Calculated properties

[LAK] spinel cadmium indate (space group Fd3̄m): V/N = 14.3 Å³/atom [observed: volume 13.75 Å³/atom (diffraction)]
[BLYP] γ′-Ni3Al (space group Pm-3m): V/N = 11.8 Å³/atom
[HSEsol] TbScO3 (space group Pnma) (remark: 4f levels left out): calculated energy gap = 6.37 eV [observed: TbScO3 (Pnma): band gap 5.61 eV (film, ellipsometry)]
[r2SCAN+rVV10] CsCl-type ScIr: a-axis lattice constant = 3.202 Å [observed: a = 3.206 Å]
[HSE06] CaI2 (space group P-3m1): calculated minimum direct band gap = 5.41 eV
[MS2] cubic trivanadium silicide: enthalpy of formation = -0.43 eV atom⁻¹ [observed: formation enthalpy -36 kcal/mol (298 K)]
[PBEsol] rock-salt rubidium iodide (remark: without LO-TO splitting): highest phonon wavenumber at q = 0 (without LO–TO splitting) = 74 cm⁻¹ [observed: RbI (Fm-3m): highest zone-centre phonon 76 cm⁻¹ (film, far-infrared transmission)]
[r2SCAN+D3] auricupride (Cu₃Au): shear modulus of a randomly oriented polycrystal = 57.1 GPa, E_iso = 154 GPa, polycrystalline Poisson's ratio ν = 0.352, stiffness matrix element C11 = 217 GPa, stiffness matrix element C12 = 152 GPa, stiffness matrix element C13 = 152 GPa [observed: C11 190.7 GPa (single crystal), C12 138.3 GPa (fcc, single crystal, ordered); Cu3Au (fcc, Fm-3m): Young's modulus 114.74 GPa (polycrystal)]